At the PW91 level, Ta in Im-3m shows a cell volume per atom of 18.2 Å3/atom. Experimentally, it has a volume of 18.06 Å³/atom (diffraction).
At the PBEsol level, TaW2N3 in P-6m2, no. 187 shows an E_f of -0.61 eV/atom.
At the PET-OMAD-S (machine-learned potential) level, SrSi (strontium monosilicide) in Cmcm, no. 63 shows a cell volume per atom of 26.7 Å3/atom. When SrSi (Cmcm) is measured, the volume is 27.64 Å³/atom (diffraction).
At the PBEsol level, CdAl2O4 in Fd-3m (on the lattice of ZnAl2O4) shows an average nearest-neighbor distance of 1.901 Å and a Cd-site bond length averaged over the 4 nearest neighbours of 2.027 Å.
At the optB86b-vdW level, Nb2TaC3 in P-3m1, no. 164 shows a cell volume per atom of 11.2 Å3/atom.
According to PET-OMat-S (machine-learned potential), RuTi2C2N in P-3m1, no. 164 has a cell volume per atom of 9.9 Å3/atom.
At the PET-OMat-S (machine-learned potential) level, delafossite InCuO2 in R-3m shows an orientation-averaged phonon thermal conductivity at 300 K of 19.17 W/m·K, a lattice thermal conductivity perpendicular to the c axis at 300 K of 15.15 W/m·K, a lattice thermal conductivity κL along c at 300 K of 27.21 W/m·K and a Tr(κL)/3 at 300 K with zero isotopic mass variance of 19.55 W/m·K.
At the PET-OMat-S (machine-learned potential) level, CuAu-ordered GaAlAs2 in P-4m2, no. 115 shows a cell volume per atom of 23.7 Å3/atom.
At the PBEsol level, zinc-blende gallium antimonide (+0.75% uniaxial strain along [111]) shows a cell volume per atom of 28.6 Å3/atom.
At the PBEsol level, CsAu (cesium auride) in Pm-3m, no. 221 shows a cell volume per atom of 35.7 Å3/atom. In experiments on CsAu (Pm-3m), the volume is 38.71 Å³/atom (diffraction).
According to HSE06, Mg2Si (magnesium silicide) in Fm-3m, no. 225 (+1.5% uniaxial strain along [001]) has a theoretical Eg^dir of 2.507 eV. Experimentally, unstrained Mg2Si (Fm-3m) has a smallest direct gap of 2.17 eV.
According to BLYP, HfRh3 in Pm-3m, no. 221 has a density of electronic states g(E) within roughly 0.2 eV on either side of the Fermi level of 0.862 states/eV per atom and an average Fermi velocity of 4.473 10⁵ m/s.